Simulation summary

compound; space group; functional; remark; volume [Å³ per atom]; expt.
CdLi₂Se₂SiTe₂; #5; PBEsol; -; 26.3; -
MnAgZn; P4/nmm; PET-OMat-S (machine-learned potential); -; 14.7; -
Hf3Zr2S8Te2; Cm; rVV10; -; 25.2; -
B₃C₅Ce₃U; #25; r2SCAN; -; 12.8; -
D019 InNi₃; -; r2SCAN; -; 12.7; -
Ca₃Ge₂In₃Ir; #189; r2SCAN; -; 22.8; -
Sn2BiSbSe2S3; Cm; PBEsol; -; 26.3; -
Cu₃Li; #166; WC; -; 11.3; -
Au₄Ca₂Ga₄LaSr; #12; SevenNet-0 (machine-learned potential); -; 23.5; -
Cr₂N₅Ti₃; #71; r2SCAN; -; 9.3; -
CN₃Zr₄; #123; r2SCAN; -; 12.3; -
Co₃Pt₄W₂; #12; r2SCAN; doubtful; 13.8; -
As₈TaW₇; #8; PBEsol; -; 16.2; -
KO; #64; r2SCAN+D3(BJ)-ATM; -; 18.5; volume 19.10 Å³/atom (diffraction)
Co₅Ir₄; #139; r2SCAN; -; 12.5; -
Bi₂Hg; #164; PET-MAD-S 1.6 (machine-learned potential); -; 33.4; -
Ca2Ir2GaGe; P4mm; HSE06; -; 20.8; -
ordered Hf₁.₅Zr₁.₅GaO; #8; SOGGA; -; 16.1; -
Al₅GdNi₂; #12; PBEsol; -; 16.1; -
ordered Hf₀.₇₅Zr₀.₂₅TiAs; #38; PET-OMAD-S (machine-learned potential); -; 16.9; -
S₂Te₂Zr₅; #12; PBEsol; -; 21.7; -
HfZrAg; P4/nmm; MACE-MPA-0 (machine-learned potential); doubtful: it relaxed to a cell whose proportions differ from the given one's by over 8%; 21.0; -
In5Al; Cmmm; PET-OMat-S (machine-learned potential); doubtful: it relaxed to a cell whose proportions differ from the given one's by over 8%; 26.2; -
KAg3ZrSeS3; R3m; MS-PBEl; -; 28.1; -
AgInSeTe; #4; MACE-MPA-0 (machine-learned potential); -; 32.1; -
AsBr₆Fr₂Na; #225; r2SCAN; -; 34.9; -
Hf3RhS6; R-3; r2SCAN; -; 19.5; -
rock-salt SnSe; Fm-3m; HISS; -; 27.0; volume 27.27 Å³/atom (diffraction)
ordered Mg₀.₂₅Cd₀.₇₅S₀.₅Se₀.₅; #8; PBEsol; -; 25.8; -
La2PdAs; Cmcm; PBEsol; -; 26.8; -
Ba4Bi2S; I4/mmm; AM05; -; 43.8; -
Hf2Au3; P4/nmm; r2SCAN; -; 18.7; -